Calculated properties

NaFeF₃ (space group Cmcm), ferromagnetic (001) planes stacked antiferromagnetically by DFT (PBE) -> lattice constant a 3.157 Å, length of lattice vector b 10.40 Å, unit-cell edge length c 7.468 Å, theoretical density 3.678 g/cm³, average nearest-neighbor distance ⟨dNN⟩ 2.138 Å; vs experiment: NaFeF3 (Cmcm): a = 3.138, b = 10.209, c = 7.459 Å (on the paper's own axes)
Sb₄Se₃Te₃ (space group Pmn2₁), -0.5% biaxial strain parallel to (010) by PBE+D3(BJ) -> lattice constant a 4.093 Å, length of lattice vector b 12.16 Å, unit-cell edge length c 11.52 Å, theoretical density 6.406 g/cm³, average nearest-neighbor distance ⟨dNN⟩ 2.787 Å, minimum first-shell distance around Sb 2.646 Å